| formula | symmetry | case | experimental value | theory | volume [Å³ per atom] |
|---|---|---|---|---|---|
| Ru3Mo2 | I4/mmm, #139 | - | - | MACE-MPA-0 (machine-learned potential) | 15.1 |
| Zn2LaSrSi2 | P-3m1, #164 | - | - | r2SCAN meta-GGA | 23.2 |
| Pd6AuCu3 | C2, #5 | - | - | EAM (force field) | 14.2 |
| ScLiTe2 | Pmma, #51 | - | - | DFT (PBEsol) | 24.9 |
| TaTiV5Pd | Immm | - | - | r2SCAN meta-GGA | 14.4 |
| RuO4 | C2/c | -2% biaxial strain in the (001) plane | - | rev-vdW-DF2 | 14.8 |
| PbCuF6 | P-3, #147 | - | - | SevenNet-0 (machine-learned potential) | 15.9 |
| anti-CdI2-type Ta2C | - | (10-10) biaxial strain, ε = -4.5% | unstrained Ta2C (P-3m1): volume = 13.77 Å³/atom (293 K, diffraction) | DFT (PBEsol) | 12.9 |
| Zn3Hg3S4Se2 | P3m1, #156 | +1.5% uniaxial deformation along [11-20] | - | PET-OMat-S+D3(BJ) (machine-learned potential) | 23.8 |
| Pt2Ti | I41/amd, #141 | - | - | DFT (PBEsol) | 14.9 |
| AgPtF6 | R-3, #148 | +1% uniaxial deformation along [1-100] | - | r2SCAN meta-GGA | 13.6 |
| Ga2Cu4NbSc | P4/mmm, #123 | - | - | DFT (PBEsol) | 14.3 |
| CoRhAs2 | Pmc21 | - | - | PET-OMat-S (machine-learned potential) | 14.7 |
| WMoCo | P3m1 | - | - | EAM (force field) | 15.4 |
| KCsTeF6 | P312, #149 | - | - | r2SCAN meta-GGA | 23.7 |
| PdCr2Te6 | P-31m, #162 | external pressure of 2 GPa | - | MACE-MPA-0 (machine-learned potential) | 25.3 |
| Ta2W3Mo2 | R-3m | -1% biaxial strain in the (0001) plane | - | r2SCAN meta-GGA | 16.2 |
| Al2Pt5U | I4/mmm, #139 | - | - | r2SCAN meta-GGA | 16.2 |
| NbTl2Br6 | C2/m, #12 | - | - | MACE-MPA-0 (machine-learned potential) | 35.1 |
| Ge2H4O2SSe | Pc, #7 | external pressure of 1 GPa | - | PET-OMAD-S+D3(BJ) (machine-learned potential) | 12.7 |
| CaCu2AsSb | P3m1 | - | - | optPBE-vdW | 21.9 |
| In4AgCuAu2Te8 | Amm2, #38 | - | - | PET-OMat-S+D3(BJ) (machine-learned potential) | 32.2 |
| In2Ga2P3As | Pm | +0.75% biaxial strain in the (001) plane | - | DFT (PBEsol) | 23.6 |
| GaNb4C2P | P-6m2, #187 | external pressure of 3 GPa | - | MACE-MPA-0 (machine-learned potential) | 14.1 |
| Rb3SbTe4 | I-43m | - | - | r2SCAN meta-GGA | 43.5 |
| A15 GaV3 | Pm-3n, #223 | - | - | DFT (PBEsol) | 13.3 |
| Ru4OsCrTa6 | Immm, #71 | - | - | PET-OMat-S (machine-learned potential) | 15.8 |
| InSc2YAs | P4/mmm, #123 | - | - | r2SCAN meta-GGA | 26.9 |
| ordered Mg0.5Cd0.5Te | P-3m1, #164 | - | - | DFT (PBEsol) | 26.6 |
| TiTaCu5Pt | Pmm2 | - | - | EAM (force field) | 13.5 |
| PtNiTa2 | Pmm2, #25 | external pressure of 2 GPa | - | r2SCAN meta-GGA | 15.2 |
| Hg2Cd3STe4 | R3m, #160 | - | - | HISS | 32.7 |